Relaxed structures from a DFT study of Pd on Ge's site in GeO2 (P3121)

They can include metastable forms and reference structures, such as a clean host or a free molecule. Learned potentials proposed many of the starting structures, and made any amorphous part.

A periodic cell (Ge53O108Pd, atomic moments summing to 1.8 μB), relaxed in r2SCAN:
162
Lattice="7.4813 -4.3193 -11.3487 0 8.6387 -11.3487 7.4813 4.3193 11.3487" pbc="T T T"
O 8.026 2.469 -17.292
Ge 6.307 2.364 -16.946
O 5.71 3.957 -16.515
O 6.085 1.306 -15.552
O 8.658 5.639 -15.632
O 3.693 5.682 -15.604
Ge 7.184 -0.003 -15.118
Ge 4.719 4.345 -15.107
Ge 9.708 4.319 -15.118
O 6.229 7.3 -14.672
O 11.177 7.295 -14.652
O 8.654 3.015 -14.591
O 8.197 0.373 -13.721
O 5.766 4.689 -13.726
O 10.755 4.679 -13.741
Ge 6.449 6.245 -13.275
Ge 8.843 1.931 -13.212
Ge 11.389 6.244 -13.248
O 8.119 6.009 -12.776
O 3.107 6.08 -12.757
O 5.535 1.719 -12.727
O 5.661 6.945 -11.857
O 8.028 2.623 -11.804
O 10.585 6.936 -11.836
Ge 8.907 6.713 -11.356
Ge 3.974 6.808 -11.398
Ge 6.348 2.417 -11.325
O 3.44 8.462 -11.003
O 5.706 3.991 -10.855
O 8.282 8.284 -10.866
O 13.222 8.277 -10.857
O 8.245 -0.427 -10.823
O 10.735 3.926 -10.847
O 8.439 -3.268 -10.21
O 8.698 5.659 -9.954
O 3.707 5.788 -9.965
O 6.178 1.34 -9.936
O 11.143 1.285 -9.928
O 13.646 5.657 -9.94
Ge 7.213 -0.002 -9.458
Ge 9.724 4.32 -9.454
Ge 4.692 4.401 -9.465
Ge 7.274 8.645 -9.458
Ge 12.219 8.649 -9.451
Pd 2.327 8.525 -9.444
O 6.155 -1.316 -8.953
O 8.669 3.003 -8.962
O 3.654 3.064 -8.977
O 6.233 7.309 -8.986
O 11.181 7.314 -8.962
O 0.907 7.633 -8.525
O 8.218 0.375 -8.055
O 5.705 4.724 -8.056
O 10.733 4.69 -8.052
O 3.575 8.795 -8.002
O 8.27 9.012 -8.046
O 13.193 9.021 -8.029
Ge 6.38 -2.38 -7.563
Ge 8.854 1.939 -7.566
Ge 3.861 1.992 -7.583
Ge 6.372 6.276 -7.563
Ge 11.363 6.258 -7.562
Ge 1.308 6.267 -7.442
O 8.073 -2.581 -7.118
O 5.532 1.735 -7.091
O 10.525 1.693 -7.071
O 3.013 6.016 -7.072
O 8.038 6.02 -7.06
O 13.032 6.016 -7.047
O 10.586 -1.811 -6.157
O 8.038 2.64 -6.164
O 13.016 2.617 -6.171
O 3.027 2.658 -6.174
O 10.54 6.948 -6.158
O 5.533 6.965 -6.17
O 5.582 -1.688 -6.142
Ge 3.901 -1.911 -5.666
Ge 8.895 -1.95 -5.687
Ge 1.357 2.392 -5.684
Ge 6.363 2.4 -5.682
Ge 11.346 2.388 -5.669
Ge 3.863 6.705 -5.681
Ge 8.867 6.715 -5.665
O 3.246 -0.352 -5.183
O 8.297 -0.365 -5.199
O 0.706 3.95 -5.179
O 5.727 3.96 -5.18
O 10.72 3.958 -5.182
O 3.207 8.261 -5.189
O 8.243 8.284 -5.17
O 1.172 1.318 -4.296
O 6.201 1.32 -4.294
O 11.153 1.32 -4.275
O 3.683 5.656 -4.271
O 8.675 5.66 -4.263
O 6.208 9.983 -4.255
Ge 2.225 0.006 -3.787
Ge 7.261 0.001 -3.814
Ge 12.206 -0.002 -3.785
Ge 4.716 4.322 -3.778
Ge 9.714 4.327 -3.777
Ge 7.249 8.653 -3.757
O 3.679 2.992 -3.284
O 8.671 2.996 -3.293
O 13.606 2.984 -3.318
O 6.194 7.33 -3.274
O 11.15 7.339 -3.271
O 8.657 11.649 -3.256
O 3.243 0.372 -2.393
O 8.246 0.368 -2.394
O 13.196 0.361 -2.37
O 5.731 4.689 -2.379
O 10.721 4.696 -2.373
O 8.274 9.014 -2.362
Ge 3.862 1.936 -1.877
Ge 8.862 1.938 -1.892
Ge 13.823 1.939 -1.913
Ge 6.363 6.253 -1.885
Ge 11.347 6.264 -1.881
Ge 8.896 10.585 -1.864
O 0.563 1.775 -1.525
O 5.538 1.689 -1.398
O 10.534 1.704 -1.398
O 3.036 5.996 -1.383
O 8.037 6.011 -1.4
O 5.588 10.344 -1.414
O 3.028 2.623 -0.48
O 8.034 2.63 -0.495
O 13.031 2.634 -0.496
O 5.539 6.921 -0.473
O 10.521 6.958 -0.481
O 8.086 11.215 -0.419
Ge 1.346 2.324 -0.039
Ge 6.365 2.377 0.001
Ge 11.359 2.396 0.003
Ge 3.868 6.667 0.023
Ge 8.849 6.71 0.004
Ge 6.381 11.033 0.008
O 5.704 3.929 0.502
O 10.721 3.962 0.491
O 8.21 8.275 0.492
O 6.212 1.324 1.41
O 11.172 1.332 1.397
O 8.661 5.654 1.405
Ge 4.69 4.261 1.909
Ge 9.716 4.334 1.895
Ge 7.203 8.641 1.894
O 3.678 2.899 2.408
O 8.687 2.997 2.397
O 6.166 7.308 2.382
O 5.709 4.663 3.298
O 10.728 4.734 3.283
O 8.244 9.045 3.262
Ge 3.964 1.835 3.799
Ge 8.891 1.945 3.801
Ge 6.345 6.234 3.775
O 5.654 1.735 4.272
O 10.57 1.714 4.276
O 8.024 6.021 4.257
O 8.102 2.643 5.222
Ge 6.424 2.413 5.705
O 5.76 3.972 6.175

A periodic cell (Ge53O108Pd, charge +2), relaxed in r2SCAN:
162
Lattice="7.4813 -4.3193 -11.3487 0 8.6387 -11.3487 7.4813 4.3193 11.3487" pbc="T T T"
O 8.017 2.554 -17.399
Ge 6.317 2.38 -16.931
O 5.73 3.964 -16.497
O 8.644 5.628 -15.67
O 3.721 5.71 -15.619
O 6.238 1.342 -15.489
Ge 9.696 4.315 -15.166
Ge 7.203 -0.068 -15.13
Ge 4.718 4.363 -15.099
O 8.668 2.946 -14.668
O 6.228 7.31 -14.704
O 11.157 7.254 -14.662
O 10.702 4.644 -13.753
O 5.774 4.706 -13.727
O 8.293 0.297 -13.607
Ge 11.358 6.206 -13.251
Ge 6.458 6.271 -13.299
Ge 8.864 2.049 -13.184
O 3.069 6.046 -12.798
O 8.118 6.031 -12.778
O 5.533 1.716 -12.741
Ge 8.778 -1.009 -12.265
O 5.639 6.967 -11.891
O 7.978 2.691 -11.83
O 10.586 6.918 -11.832
Ge 3.964 6.731 -11.454
Ge 8.903 6.728 -11.351
Ge 6.294 2.451 -11.332
O 3.395 8.425 -11.089
O 10.725 3.936 -10.865
O 5.678 4.027 -10.877
O 8.29 8.303 -10.862
O 8.332 -0.152 -10.836
O 13.265 8.229 -10.816
O 13.56 5.536 -9.972
O 8.693 5.668 -9.954
O 3.697 5.796 -9.98
O 11.132 1.281 -9.931
O 6.133 1.371 -9.943
Ge 7.222 0.072 -9.473
Ge 9.73 4.338 -9.457
Ge 4.683 4.413 -9.467
Ge 12.234 8.644 -9.44
Pd 2.643 8.708 -9.44
Ge 7.294 8.669 -9.448
O 6.298 -1.364 -9.063
O 0.909 8.317 -9.077
O 8.689 3.002 -8.978
O 3.649 3.077 -8.985
O 6.229 7.347 -8.982
O 0.68 6.984 -8.921
O 11.202 7.314 -8.937
O 8.231 0.395 -8.069
O 5.708 4.741 -8.073
O 10.746 4.683 -8.055
O 13.261 9.038 -8.051
O 8.294 9.02 -8.035
O 3.612 8.934 -7.894
Ge 6.417 -2.344 -7.591
Ge 3.886 1.998 -7.602
Ge 8.895 1.952 -7.575
Ge 6.393 6.285 -7.582
Ge 11.366 6.246 -7.543
Ge 1.254 6.031 -7.4
O 8.114 -2.559 -7.138
O 10.562 1.689 -7.076
O 5.558 1.755 -7.113
O 2.981 6.036 -7.141
O 8.051 6.018 -7.073
O 13.03 5.986 -6.998
O 5.607 -1.629 -6.196
O 8.081 2.638 -6.169
O 3.039 2.689 -6.215
O 5.518 6.971 -6.207
O 10.603 -1.702 -6.112
O 13.043 2.609 -6.131
O 10.547 6.941 -6.142
Ge 3.937 -1.887 -5.683
Ge 8.9 -1.914 -5.691
Ge 1.401 2.357 -5.686
Ge 6.4 2.419 -5.709
Ge 11.358 2.376 -5.656
Ge 3.855 6.71 -5.73
Ge 8.87 6.708 -5.667
O 3.28 -0.333 -5.173
O 8.302 -0.338 -5.197
O 10.746 3.949 -5.169
O 5.797 4.008 -5.243
O 3.184 8.26 -5.242
O 8.224 8.269 -5.179
O 0.8 3.943 -5.125
O 1.222 1.342 -4.256
O 11.172 1.304 -4.262
O 6.204 1.352 -4.311
O 3.672 5.646 -4.334
O 8.677 5.653 -4.265
O 6.226 9.979 -4.224
Ge 4.759 4.34 -3.861
Ge 2.245 -0.018 -3.781
Ge 7.252 0.028 -3.821
Ge 12.191 -0.044 -3.781
Ge 9.713 4.318 -3.782
Ge 7.238 8.615 -3.757
O 3.755 2.952 -3.448
O 8.674 2.985 -3.299
O 13.606 2.98 -3.283
O 6.172 7.298 -3.282
O 11.164 7.341 -3.281
O 8.646 11.654 -3.251
O 3.223 0.404 -2.369
O 8.216 0.372 -2.382
O 5.694 4.676 -2.4
O 10.732 4.687 -2.386
O 8.264 8.976 -2.364
O 13.169 0.314 -2.34
Ge 3.912 1.976 -1.988
Ge 8.858 1.935 -1.893
Ge 13.722 1.9 -1.879
Ge 6.364 6.223 -1.893
Ge 11.336 6.26 -1.893
Ge 8.846 10.559 -1.876
O 5.511 1.678 -1.352
O 10.525 1.691 -1.386
O 0.474 1.851 -1.41
O 8.036 5.985 -1.403
O 5.557 10.303 -1.425
O 3.013 5.984 -1.343
O 2.983 2.901 -0.769
O 8.039 2.642 -0.497
O 12.972 2.666 -0.492
O 5.547 6.906 -0.48
O 10.518 6.951 -0.488
O 8.037 11.194 -0.438
Ge 6.38 2.393 0.012
Ge 11.307 2.402 0.028
Ge 3.889 6.682 0.047
Ge 8.848 6.69 -0.002
Ge 6.342 10.959 0.013
O 5.721 3.954 0.489
O 10.688 3.972 0.504
O 8.202 8.252 0.502
O 6.216 1.339 1.419
O 11.184 1.329 1.422
O 8.648 5.665 1.422
Ge 4.72 4.292 1.901
Ge 9.699 4.347 1.919
Ge 7.131 8.536 1.869
O 3.736 2.902 2.389
O 8.676 3.009 2.425
O 6.107 7.202 2.372
O 5.692 4.631 3.338
O 10.747 4.738 3.284
O 8.126 8.841 3.33
Ge 8.927 1.945 3.813
Ge 6.342 6.198 3.811
Ge 4.048 2.006 3.875
O 10.617 1.731 4.257
O 5.722 1.782 4.321
O 8.023 5.98 4.292
O 8.183 2.639 5.267
Ge 6.513 2.425 5.767
O 5.809 3.973 6.22

A periodic cell (Ge53O108Pd, charge +4, atomic moments summing to 1.7 μB), relaxed in r2SCAN:
162
Lattice="7.4813 -4.3193 -11.3487 0 8.6387 -11.3487 7.4813 4.3193 11.3487" pbc="T T T"
O 7.981 2.437 -17.487
Ge 6.276 2.383 -16.995
O 5.729 3.975 -16.562
O 8.602 5.622 -15.63
O 3.734 5.719 -15.644
O 6.252 1.357 -15.527
Ge 4.716 4.35 -15.151
Ge 7.232 -0.013 -15.133
Ge 9.696 4.341 -15.131
O 8.705 2.926 -14.674
O 6.214 7.317 -14.71
O 11.199 7.233 -14.624
O 5.805 4.665 -13.796
O 8.326 0.301 -13.655
O 10.732 4.63 -13.735
Ge 6.524 6.212 -13.377
Ge 8.871 2.062 -13.166
Ge 11.424 6.18 -13.224
O 3.04 5.991 -12.894
O 5.531 1.704 -12.771
O 8.179 5.981 -12.837
Ge 8.798 -1.018 -12.257
O 5.688 6.821 -11.929
O 7.955 2.712 -11.84
O 10.626 6.872 -11.807
Ge 3.987 6.607 -11.587
Ge 8.944 6.636 -11.381
Ge 6.274 2.43 -11.35
O 3.725 8.401 -11.166
O 8.327 -0.12 -10.867
O 5.646 4.012 -10.907
O 8.304 8.213 -10.891
O 10.722 3.884 -10.835
O 13.257 8.248 -10.838
O 6.116 1.356 -9.956
O 8.654 5.612 -9.976
O 3.745 5.859 -9.995
O 11.109 1.206 -9.912
O 13.765 5.684 -9.821
O 1.58 8.98 -9.578
Ge 7.213 0.059 -9.49
Ge 9.694 4.284 -9.45
Ge 4.673 4.412 -9.495
Pd 4.297 8.617 -9.46
Ge 7.415 8.642 -9.46
Ge 12.218 8.635 -9.457
O 6.305 -1.396 -9.106
O 0.845 8.119 -9.134
O 8.655 2.951 -8.976
O 3.633 3.09 -9.01
O 11.184 7.298 -8.965
O 6.153 7.487 -8.867
O 8.212 0.355 -8.072
O 5.701 4.769 -8.108
O 13.23 9.026 -8.058
O 10.688 4.666 -8.047
O 8.317 9.046 -8.031
O 3.701 8.844 -7.758
Ge 3.885 1.985 -7.651
Ge 6.389 -2.354 -7.615
Ge 8.865 1.912 -7.562
Ge 11.33 6.229 -7.569
Ge 6.354 6.275 -7.515
O 8.07 -2.6 -7.111
O 10.533 1.657 -7.063
O 5.541 1.771 -7.123
O 8.037 6.082 -7.116
O 12.976 5.914 -7.002
O 2.997 5.737 -6.817
Ge 1.312 5.308 -6.667
O 2.984 2.697 -6.287
O 5.596 -1.592 -6.23
O 8.052 2.629 -6.169
O 5.482 6.997 -6.172
O 10.532 6.956 -6.17
O 13.017 2.594 -6.15
O 10.525 -1.7 -6.036
Ge 1.392 2.235 -5.751
Ge 3.94 -1.865 -5.697
Ge 8.803 -1.921 -5.662
Ge 6.371 2.432 -5.71
Ge 11.335 2.366 -5.656
Ge 8.869 6.714 -5.671
Ge 3.869 6.675 -5.568
O 0.842 3.996 -5.271
O 3.238 -0.322 -5.184
O 8.249 -0.325 -5.204
O 10.727 3.94 -5.175
O 5.761 4.024 -5.243
O 3.168 8.246 -5.212
O 8.182 8.258 -5.188
O 6.161 1.377 -4.303
O 8.642 5.629 -4.302
O 11.172 1.304 -4.247
O 1.227 1.383 -4.237
O 6.205 9.951 -4.203
O 3.737 5.678 -4.122
Ge 2.211 -0.037 -3.78
Ge 12.191 -0.044 -3.77
Ge 7.218 0.056 -3.821
Ge 4.803 4.311 -3.792
Ge 9.694 4.314 -3.791
Ge 7.205 8.569 -3.751
O 3.752 2.932 -3.461
O 13.734 2.937 -3.392
O 8.649 2.992 -3.285
O 6.153 7.243 -3.271
O 11.173 7.325 -3.326
O 8.595 11.644 -3.279
O 13.201 0.325 -2.354
O 3.175 0.372 -2.355
O 8.197 0.369 -2.387
O 10.72 4.69 -2.403
O 8.239 8.945 -2.37
O 5.759 4.595 -2.34
Ge 3.882 1.945 -2.009
Ge 8.876 1.918 -1.907
Ge 13.758 1.913 -1.922
Ge 6.37 6.188 -1.865
Ge 11.331 6.262 -1.918
Ge 8.795 10.539 -1.907
O 5.491 1.622 -1.396
O 10.537 1.674 -1.403
O 0.5 1.853 -1.429
O 8.052 5.992 -1.41
O 2.987 5.925 -1.291
O 5.603 10.242 -1.346
O 3.004 2.886 -0.766
O 12.98 2.716 -0.572
O 8.042 2.562 -0.47
O 10.528 6.972 -0.511
O 5.541 6.844 -0.45
O 8.079 11.209 -0.446
Ge 6.361 2.361 -0.061
Ge 11.335 2.402 -0.004
Ge 8.861 6.707 -0.012
Ge 3.885 6.63 0.079
Ge 6.393 10.984 0.052
O 5.694 3.864 0.523
O 10.687 3.962 0.473
O 8.199 8.261 0.494
O 6.171 1.168 1.301
O 11.188 1.334 1.392
O 8.657 5.674 1.407
Ge 4.673 4.205 1.918
Ge 9.692 4.336 1.878
Ge 7.201 8.555 1.913
O 3.747 2.753 2.412
O 8.651 3.01 2.405
O 6.111 7.255 2.386
O 5.648 4.6 3.331
O 10.723 4.73 3.264
O 8.321 8.742 3.286
Ge 8.939 1.99 3.815
Ge 6.277 6.18 3.779
Ge 3.983 1.997 4
O 10.62 1.754 4.242
O 7.956 5.897 4.274
O 5.682 1.787 4.356
O 8.169 2.637 5.27
Ge 6.512 2.407 5.803
O 5.799 3.957 6.225

A periodic cell (Ge53O108Pd, charge -4), relaxed in r2SCAN:
162
Lattice="7.4813 -4.3193 -11.3487 0 8.6387 -11.3487 7.4813 4.3193 11.3487" pbc="T T T"
O 5.637 4.894 -19.19
O 8.135 2.481 -17.391
Ge 6.454 2.378 -16.989
O 5.771 3.943 -16.523
O 8.761 5.618 -15.588
O 3.743 5.688 -15.608
O 6.197 1.361 -15.55
Ge 7.247 0.026 -15.106
Ge 4.756 4.327 -15.143
Ge 9.813 4.294 -15.083
O 6.288 7.25 -14.675
O 11.195 7.33 -14.588
O 8.693 3.054 -14.522
O 8.268 0.395 -13.717
O 5.767 4.661 -13.738
O 10.884 4.68 -13.74
Ge 8.862 1.95 -13.16
Ge 6.407 6.224 -13.24
Ge 11.529 6.248 -13.208
O 3.072 6.095 -12.767
O 5.562 1.74 -12.711
O 8.073 5.947 -12.748
O 5.615 6.944 -11.859
O 8.024 2.69 -11.788
O 10.567 6.824 -11.843
Ge 3.869 7.071 -11.489
Ge 8.904 6.68 -11.376
Ge 6.34 2.498 -11.311
O 12.763 8.271 -11.286
Ge 8.796 -1.939 -11.176
Ge 13.9 6.867 -11.227
O 8.182 -0.255 -10.902
O 5.648 4.065 -10.911
O 8.258 8.248 -10.881
O 10.736 3.917 -10.812
O 13.462 5.375 -10.273
O 3.699 5.993 -10.038
O 11.185 1.299 -9.869
O 6.192 1.472 -9.892
O 8.711 5.682 -9.928
O 8.297 -2.741 -9.746
Ge 4.616 4.566 -9.554
O 14.352 7.708 -9.564
Ge 7.223 0.087 -9.469
Ge 7.277 8.613 -9.455
Ge 12.665 8.596 -9.485
Ge 9.764 4.37 -9.416
O 3.609 3.197 -9.017
O 11.424 7.371 -8.972
O 6.073 -1.087 -8.858
O 8.68 3.08 -8.904
O 6.205 7.333 -8.924
Pd 1.242 8.348 -8.943
O 3.309 0.502 -8.152
O 3.098 8.797 -8.183
O 5.674 4.744 -8.14
O 8.326 8.948 -8.077
O 8.227 0.448 -8.046
O 10.747 4.767 -8.015
Ge 3.865 2.095 -7.651
Ge 1.421 6.45 -7.685
Ge 11.44 6.342 -7.578
Ge 6.367 -2.209 -7.523
Ge 8.845 2 -7.522
Ge 6.317 6.259 -7.527
O 5.456 10.162 -7.175
O 5.523 1.82 -7.119
O 7.996 5.973 -7.055
O 8.023 -2.456 -6.993
O 10.518 1.74 -7.041
O 2.99 5.809 -7
O 13.045 5.96 -6.975
O 10.612 -1.847 -6.173
O 3.046 2.642 -6.178
O 13.072 2.569 -6.168
O 10.518 6.992 -6.198
O 5.542 -1.508 -6.101
O 7.998 2.681 -6.125
O 5.489 6.809 -6.08
Ge 3.888 -1.898 -5.678
Ge 1.372 2.402 -5.689
Ge 11.405 2.373 -5.655
Ge 8.865 6.688 -5.694
Ge 8.958 -1.926 -5.613
Ge 6.317 2.392 -5.648
Ge 3.804 6.48 -5.602
O 3.042 -0.4 -5.331
O 10.79 3.946 -5.158
O 0.731 3.954 -5.183
O 8.178 8.225 -5.19
O 8.428 -0.33 -5.072
O 3.271 8.099 -5.125
O 5.602 3.864 -5.04
O 6.203 1.248 -4.316
O 1.131 1.335 -4.304
O 11.225 1.313 -4.26
O 8.712 5.617 -4.29
O 6.114 9.895 -4.332
O 3.628 5.475 -4.142
Ge 2.16 -0.019 -3.848
Ge 7.287 -0.011 -3.763
Ge 12.267 -0.046 -3.816
Ge 9.76 4.305 -3.771
Ge 7.199 8.631 -3.766
Ge 4.589 4.086 -3.573
O 8.764 2.95 -3.257
O 13.698 3.012 -3.273
O 6.174 7.294 -3.251
O 11.18 7.324 -3.297
O 8.596 11.618 -3.325
O 3.667 2.743 -2.987
O 3.361 0.184 -2.608
O 13.409 0.361 -2.55
O 10.767 4.697 -2.38
O 8.297 9.003 -2.438
O 8.213 0.383 -2.311
O 5.749 4.616 -2.326
Ge 13.941 1.904 -1.907
Ge 6.353 6.195 -1.884
Ge 11.382 6.271 -1.893
Ge 8.861 10.595 -1.894
Ge 8.915 1.922 -1.82
Ge 3.771 1.504 -1.486
O 5.732 10.427 -1.455
O 0.631 1.713 -1.365
O 8.047 6 -1.428
O 5.554 1.619 -1.341
O 10.556 1.596 -1.3
O 3.046 6.011 -1.315
O 13.068 2.629 -0.557
O 8.042 2.674 -0.485
O 5.567 6.869 -0.452
O 10.533 6.92 -0.494
O 8.112 11.25 -0.459
O 2.972 2.663 -0.39
O 3.508 0.134 -0.053
Ge 6.374 2.364 0.009
Ge 8.854 6.681 -0.008
Ge 11.47 2.258 0.081
Ge 3.904 6.67 0.079
O 5.717 3.911 0.536
O 10.771 3.855 0.457
O 8.274 8.235 0.512
O 8.684 5.559 1.342
O 6.292 1.356 1.457
O 11.477 1.352 1.559
Ge 9.79 4.286 1.848
Ge 7.172 8.686 1.845
Ge 4.698 4.231 1.946
O 3.623 2.953 2.435
O 8.762 2.972 2.408
O 6.2 7.288 2.367
O 8.171 9.157 3.208
O 5.763 4.646 3.3
Ge 3.73 1.667 3.674
Ge 6.393 6.225 3.746
Ge 8.892 1.892 3.797
O 8.072 6.025 4.235
O 10.538 1.646 4.327
O 7.932 2.535 5.124
Ge 6.243 2.26 5.559
O 5.667 3.85 6.063

A periodic cell (Ge53O108Pd, charge -3, atomic moments summing to 0.9 μB), relaxed in r2SCAN with forces of up to 0.16 eV/Å left:
162
Lattice="7.4813 -4.3193 -11.3487 0 8.6387 -11.3487 7.4813 4.3193 11.3487" pbc="T T T"
O 7.99 5.941 -18.322
O 8.121 2.602 -17.597
Ge 6.492 2.361 -17.078
O 5.777 3.907 -16.559
O 6.217 1.343 -15.636
O 3.694 5.59 -15.632
O 8.714 5.658 -15.557
Ge 4.767 4.269 -15.165
Ge 7.214 -0.006 -15.111
Ge 9.759 4.296 -15.123
O 8.68 2.993 -14.616
O 6.139 7.286 -14.602
O 11.157 7.312 -14.602
O 8.265 0.353 -13.738
O 5.728 4.656 -13.734
O 10.701 4.68 -13.666
Ge 8.897 1.914 -13.242
Ge 6.29 6.233 -13.18
Ge 11.352 6.244 -13.202
O 5.545 1.649 -12.745
O 7.984 6 -12.726
O 3.06 6.106 -12.656
O 8.053 2.586 -11.838
O 5.51 6.911 -11.768
O 10.498 6.948 -11.822
Ge 6.386 2.334 -11.345
Ge 11.382 2.429 -11.332
Ge 8.823 6.695 -11.343
Ge 3.804 6.858 -11.192
O 8.224 -0.436 -10.873
O 5.75 3.901 -10.875
O 8.208 8.271 -10.859
O 13.154 8.259 -10.874
O 10.714 3.988 -10.849
O 3.343 8.431 -10.671
O 13.612 5.611 -9.961
O 6.199 1.277 -9.947
O 11.216 1.424 -9.9
O 3.667 5.589 -9.941
O 8.654 5.643 -9.931
O 8.56 -2.99 -9.767
Ge 7.243 -0.068 -9.47
Ge 4.736 4.296 -9.48
Ge 7.17 8.632 -9.474
Ge 9.704 4.32 -9.437
Ge 12.187 8.618 -9.45
O 1.102 7.018 -9.079
O 3.712 2.947 -8.969
O 8.666 2.982 -8.953
O 6.167 7.281 -8.983
O 6.137 -1.327 -8.919
O 11.148 7.29 -8.942
Pd 2.306 8.692 -8.761
O 5.787 4.645 -8.103
O 8.195 8.996 -8.081
O 8.207 0.347 -8.04
O 10.699 4.683 -8.025
O 13.166 8.988 -8.033
Ge 6.364 -2.419 -7.552
Ge 3.881 1.902 -7.561
Ge 8.832 1.913 -7.553
Ge 1.639 6.144 -7.612
Ge 6.326 6.235 -7.562
O 3.146 7.339 -7.589
Ge 11.365 6.241 -7.534
O 5.551 1.673 -7.06
O 10.508 1.693 -7.061
O 8.02 6.018 -7.081
O 13.024 5.97 -7.055
O 2.825 5.264 -6.508
O 5.503 -1.724 -6.167
O 10.509 -1.715 -6.248
O 13.023 2.605 -6.166
O 5.499 6.841 -6.154
O 10.516 6.942 -6.151
O 3.07 2.465 -6.105
O 8.013 2.608 -6.147
Ge 3.727 6.681 -5.856
Ge 3.838 -1.964 -5.67
Ge 1.368 2.382 -5.687
Ge 11.355 2.367 -5.67
Ge 8.834 6.712 -5.682
Ge 8.893 -1.958 -5.64
Ge 6.334 2.385 -5.645
O 3.223 -0.391 -5.186
O 8.21 -0.397 -5.153
O 0.681 3.906 -5.183
O 5.703 3.947 -5.171
O 10.724 3.938 -5.176
O 8.228 8.288 -5.194
O 3.293 8.288 -5.144
O 1.161 1.327 -4.275
O 6.159 1.305 -4.257
O 11.166 1.329 -4.253
O 8.669 5.648 -4.275
O 6.122 9.961 -4.335
O 3.835 5.89 -4.163
Ge 2.231 0.024 -3.781
Ge 7.187 -0.036 -3.764
Ge 12.207 -0.015 -3.776
Ge 9.706 4.316 -3.784
Ge 4.696 4.436 -3.787
Ge 7.219 8.698 -3.797
O 8.667 2.981 -3.295
O 3.665 3.087 -3.27
O 11.185 7.277 -3.301
O 6.225 7.356 -3.269
O 8.716 11.618 -3.313
O 13.655 3 -3.222
O 3.259 0.422 -2.409
O 8.199 0.359 -2.366
O 13.239 0.365 -2.394
O 5.793 4.694 -2.401
O 10.71 4.677 -2.376
O 8.26 9.052 -2.412
Ge 8.832 1.926 -1.886
Ge 3.837 2.002 -1.882
Ge 11.358 6.241 -1.884
Ge 6.384 6.269 -1.897
Ge 8.896 10.608 -1.871
Ge 13.9 1.909 -1.848
O 5.527 1.747 -1.425
O 10.504 1.676 -1.395
O 3.074 6.004 -1.356
O 8.056 6.027 -1.386
O 5.541 10.34 -1.369
O 0.591 1.663 -1.338
O 3.029 2.644 -0.465
O 8.013 2.638 -0.495
O 13.016 2.586 -0.468
O 10.54 6.941 -0.484
O 5.564 6.973 -0.497
O 8.005 11.345 -0.55
Ge 6.328 2.419 -0.008
Ge 11.343 2.357 0.004
Ge 8.858 6.743 0.014
Ge 6.393 11.029 0.037
Ge 1.414 2.239 0.161
O 10.705 3.93 0.473
O 5.721 3.989 0.496
O 8.209 8.301 0.481
O 11.137 1.31 1.411
O 6.174 1.356 1.391
O 8.689 5.664 1.406
Ge 4.71 4.347 1.915
Ge 9.71 4.313 1.883
Ge 7.27 8.699 1.948
O 8.657 2.991 2.366
O 3.596 3.112 2.378
O 6.189 7.344 2.371
O 5.776 4.701 3.28
O 10.748 4.651 3.268
O 8.27 8.873 3.357
Ge 3.632 1.759 3.58
Ge 8.786 1.933 3.778
Ge 6.383 6.278 3.759
O 5.368 1.649 4.156
O 10.45 1.686 4.297
O 8.041 5.977 4.272
O 7.881 2.602 5.126
Ge 6.178 2.333 5.549
O 5.659 3.92 6.132
